Calculated properties

| Compound | Space group | Case | Method | Remark | Result | lab value |
|---|---|---|---|---|---|---|
| As2 Au6 O6 S1 Se1 | R3, #146 | on the lattice of Ag6As2O6SeS | r2SCAN | without LO-TO splitting | top zone-centre optical mode 1077 cm⁻¹ | - |
| VF5 (vanadium pentafluoride) | Cc, #9 | at 0.5 GPa | r²SCAN+D3(BJ) | doubtful: two programs disagree under rVV10 | a-axis length 7.343 Å; cell length b 5.958 Å; length of lattice vector c 7.650 Å; shortest center-to-vertex distance in the F coordination polyhedron 1.697 Å; volumetric change -3.588 % | - |
| La1 Ti3 | Cmmm, #65 | - | BEEF-vdW | doubtful | ⟨vF⟩ 2.141 10⁵ m/s | - |
| 2H-gallium(III) phosphide | - | +1.6% uniaxial strain along [11-20] | PBEsol | - | E(ε) − E(0) 1.992 meV/atom; uniaxial stress (tension positive) 2.157 GPa | - |
| ordered In0.5Al0.5As0.5P0.5 | P-4m2, #115 | - | r2SCAN | - | density ρ 4.244 g/cm³; nearest-neighbor distance averaged over all atoms 2.476 Å; a-axis length 4.088 Å; length of lattice vector c 11.60 Å; avg. NN distance at the P site (4 neighbors) 2.482 Å | - |
| Ba4 Hf3 O10 | I4/mmm, #139 | +0.75% shear strain between [100] and [001] | PBEsol | without LO-TO splitting | top zone-centre optical mode 709 cm⁻¹ | - |
| La4AlPt3Ge4 | C2 | - | PBEsol | - | density of states N(E) averaged over approximately EF ± 0.4 eV 0.674 states/eV per atom; highest Γ-point phonon frequency of the simulation cell 356.5 cm⁻¹; alloy formation enthalpy from the I41md parent compounds LaAlGe and LaPtGe 14.10 meV/atom | - |
| fluorite-type strontium chloride | - | -2.4% biaxial strain in the (111) plane | HSE06 | - | calculated Eg^dir 6.818 eV | unstrained SrCl2 (Fm-3m): band gap 7.5 eV (Cl K and L2) |
| Ag1 As1 Ca1 O4 | Cmcm, #63 | - | r2SCAN | - | lowest Γ-point phonon frequency excluding acoustic modes (imaginary reported as negative) 36.91 cm⁻¹ | - |
| ScLa | P4/nmm | - | PBEsol | - | ρ0λ along c 29.24 10⁻¹⁶ Ω m² | - |
| Ge1 Li2 Mg1 Te4 | I-4, #82 | +2% biaxial strain in the (001) plane, other dimensions held | HSE06 | - | calculated Eg^dir 2.130 eV | - |
| Ge2 Ir1 La1 Pt1 | I-4m2, #119 | - | PBEsol | - | density of states N(E) averaged over approximately EF ± 0.2 eV 0.612 states/eV per atom; VRH shear modulus G 70.17 GPa; Hill Young's modulus EH 180.4 GPa; elastic stiffness constant C11 218.6 GPa; elastic stiffness constant C12 89.24 GPa; elastic stiffness constant C13 108.9 GPa | - |